[HSE06 hybrid DFT] ordered GaP₀.₆As₀.₄ (R3m): calculated energy gap = 2.06 eV [experiment: GaP0.6As0.4 (alloy, F-43m): band gap = 2.1 eV (300 K)]